DFT results

crystal  symmetry  functional  result  measured
TiCaO3  Pna21  r2SCAN  V/N 11 Å³ per atom  TiCaO3 (Pnma): volume = 11.18 Å³/atom (diffraction)
Ca2FeOsO6  Pna21  r2SCAN+U with independent particles and r2SCAN+U's gap  polarization anisotropy of the absorption onset 0.22 eV; ε_∞ (IPA) 7.00; abs. coeff. (589 nm) 20.84 per μm; theoretical maximum solar cell efficiency for a film 50 nm thick 20.0 %  -